Simulation summary

Formula	Space group	Case	Theory	Remark	Result	lab value
MoHfN$_{2}$	P$\bar{6}$m2, hexagonal	-	SCAN	doubtful	Fermi-surface average of v$_{F}$ 2.734 10⁵ m/s	-
6H-silicon carbide	-	+1.8% shear deformation between [11$\bar{2}$0] and [0001]	HSE06@PBE	-	calculated smallest direct gap 4.168 eV	unstrained SiC (cubic, F-43m): smallest direct gap 6.0 eV (300 K)
ZrMoN$_{2}$	Pnnm, orthorhombic	-	PET-MAD-S 1.6 (machine-learned potential)	-	formation energy per atom -1.09 eV/atom	-
TaY$_{3}$O$_{7}$	Cmcm, orthorhombic	-	r2SCAN0	-	calculated band-gap energy 6.13 eV	-
ordered MoS$_{0.25}$Se$_{1.75}$	Cm, monoclinic	+1.6% axial strain in the [010] direction	LDA	-	harmonic mean of the directional hole effective masses 0.809 mₑ	-
Ta$_{2}$ScYO$_{8}$	C2, monoclinic	+2.25% shear deformation between [100] and [010]	LDA	doubtful	electron band mass 1.46 mₑ	-
chalcopyrite copper gallium diselenide	-	external pressure of 1 GPa	PBE	-	softest optical mode frequency at q = 0 (negative if unstable) 61.05 cm^-1	-
InAl3As2P2	C2	-	PBEsol	-	formation energy per atom -0.43 eV/atom	-
octalithium plumbate (Li$_{8}$PbO$_{6}$)	R$\bar{3}$, rhombohedral	+0.8% axial strain in the [0001] direction	PBEsol	-	mean atomic volume 9.3 Å^3/atom	unstrained Li8PbO6 (R-3): volume 9.24 Å³/atom (diffraction)
TiHfAl$_{4}$O$_{10}$	Amm2, orthorhombic	-	PBEsol	-	harmonic mean of the directional hole effective masses 1.036 mₑ	-
Au$_{2}$LiNaSe$_{2}$	P4mm, tetragonal	-	WC	-	mean atomic volume 20.2 Å^3/atom	-
Bi3AlO6	Imm2	-	PBEsol	doubtful	harmonic mean of the directional hole effective masses 0.832 mₑ	-